{"formula": "rhombohedral K2B2ZrO6", "sg": "R-3m, no. 166", "observed": "volume = 12.83 Å³/atom (diffraction)", "xc": "MACE-MPA-0 (machine-learned potential)", "cell volume per atom [Å^3/atom]": 13.7}
{"formula": "orthorhombic Ti2SeS", "sg": "Imma, no. 74", "case": "on the lattice of Zr2SeS", "xc": "r2SCAN", "remark": "without LO-TO splitting", "maximum zone-center phonon frequency (no LO-TO splitting) [cm^-1]": 309}
{"formula": "tetragonal AlGa4N5", "sg": "I-4m2, no. 119", "case": "at 8 GPa", "xc": "r2SCAN", "cell length a [Å]": 3.130, "cell length c [Å]": 22.08, "volumetric mass density [g cm⁻³]": 5.772, "average nearest-neighbor distance [Å]": 1.909, "min. Al–1NN distance [Å]": 1.873, "longest Al–X distance (X = first-shell neighbor) [Å]": 1.873}
{"formula": "monoclinic SnCu5", "sg": "P2/m, no. 10", "xc": "PBEsol", "cell volume per atom [Å^3/atom]": 13.0}
{"formula": "rhombohedral Cd4RbP2As", "sg": "R-3m, no. 166", "case": "+1.5% biaxial strain in the (0001) plane", "xc": "PBEsol+D3(BJ)", "cell volume per atom [Å^3/atom]": 24.4}
{"formula": "tetragonal Ru3Nb2La", "sg": "P4/mmm, no. 123", "case": "+2.4% biaxial strain in the (100) plane, other dimensions held", "xc": "r2SCAN", "frequency of the lowest Γ-point optical mode (negative values denote imaginary frequencies) [cm^-1]": 54.26}
{"formula": "Co2AlSi2", "sg": "P-3m1", "xc": "r2SCAN", "remark": "without LO-TO splitting", "maximum zone-center phonon frequency (no LO-TO splitting) [cm^-1]": 445}
{"formula": "hexagonal Ga2Sc", "sg": "P6/mmm, no. 191", "xc": "PBEsol", "volumetric mass density [g cm⁻³]": 5.980, "average nearest-neighbor distance [Å]": 2.625, "cell length a [Å]": 4.266, "cell length c [Å]": 3.249, "⟨dNN⟩ (Ga site, 3-fold coordination) [Å]": 2.463}
{"formula": "NiCo2Pd", "sg": "P4mm", "xc": "vdW-DF-cx", "net spin moment [μB/atom]": 1.08}
{"formula": "tetragonal SnAuCu", "sg": "I4mm, no. 107", "xc": "r2SCAN", "formation energy from the elements [eV per atom]": 0.04}
{"formula": "ilmenite-type MgGeO3", "sg": "R-3", "case": "-3% biaxial strain in the (10-10) plane", "observed": "unstrained MgGeO3 (R-3): volume = 9.67 Å³/atom (diffraction)", "xc": "PBEsol", "cell volume per atom [Å^3/atom]": 9.4}
{"formula": "TaNb2HfN4", "sg": "Pmm2", "xc": "TM", "formation energy from the elements [eV per atom]": -1.32}
{"formula": "tetragonal CuBaPF", "sg": "P4/nmm, no. 129", "xc": "HSE06", "computed band gap Eg [eV]": 0.00}
{"formula": "cubic InPdPtSc", "sg": "F-43m, no. 216", "case": "-3.6% biaxial strain in the (111) plane", "xc": "HSE06", "cell volume per atom [Å^3/atom]": 16.8}
{"formula": "trigonal Zn2MgS3", "sg": "P3m1, no. 156", "xc": "CAM-B3LYP", "remark": "without LO-TO splitting", "maximum zone-center phonon frequency (no LO-TO splitting) [cm^-1]": 408}
{"formula": "tetragonal K2SeI4", "sg": "I4/mmm, no. 139", "case": "+1.12% shear strain between [001] and [110]", "xc": "r2SCAN", "remark": "without LO-TO splitting", "maximum zone-center phonon frequency (no LO-TO splitting) [cm^-1]": 142}
{"formula": "tetragonal AgScTe2", "sg": "P-421m, no. 113", "xc": "r2SCAN", "cell volume per atom [Å^3/atom]": 27.0}
{"formula": "monoclinic PbSnMg2S2Se2", "sg": "Cm, no. 8", "case": "-2% uniaxial strain along [001]", "xc": "PBEsol", "remark": "without LO-TO splitting", "maximum zone-center phonon frequency (no LO-TO splitting) [cm^-1]": 306}
{"formula": "orthorhombic PbCu2Te3", "sg": "Imm2, no. 44", "case": "on the lattice of Cu2SnTe3", "xc": "r2SCAN", "remark": "without LO-TO splitting", "maximum zone-center phonon frequency (no LO-TO splitting) [cm^-1]": 185}
{"formula": "monoclinic Ga2HgS2Se2", "sg": "C2, no. 5", "case": "+4.5% shear strain between [100] and [010]", "xc": "HSE06", "computed band gap Eg [eV]": 2.12}
{"formula": "tetragonal Pd8TeS", "sg": "P-4, no. 81", "case": "-1.6% biaxial strain in the (001) plane", "xc": "HSE12s", "N(E) within ~0.2 eV of EF [states/eV per atom]": 0.337, "E_strain [meV per atom]": 3.904, "average in-plane normal stress (+ tensile, − compressive) [GPa]": -2.417}
{"formula": "rhombohedral Te2Se", "sg": "R3m, no. 160", "case": "-1.2% biaxial strain in the (0001) plane", "xc": "r2SCAN+D3(BJ)", "lattice strain perpendicular to the (0001) planes [%]": 0.934}
{"formula": "InAlP2", "sg": "P3m1", "case": "+3% biaxial strain in the (0001) plane", "xc": "r2SCAN", "cell length a [Å]": 4.128, "cell length c [Å]": 6.520, "volumetric mass density [g cm⁻³]": 3.517, "average nearest-neighbor distance [Å]": 2.442, "min. P–1NN distance [Å]": 2.371, "longest P–X distance (X = first-shell neighbor) [Å]": 2.570}
{"formula": "Th2NAsO", "sg": "P3m1", "case": "+0.5% biaxial strain in the (0001) plane", "xc": "r2SCAN", "lattice strain perpendicular to the (0001) planes [%]": -0.384}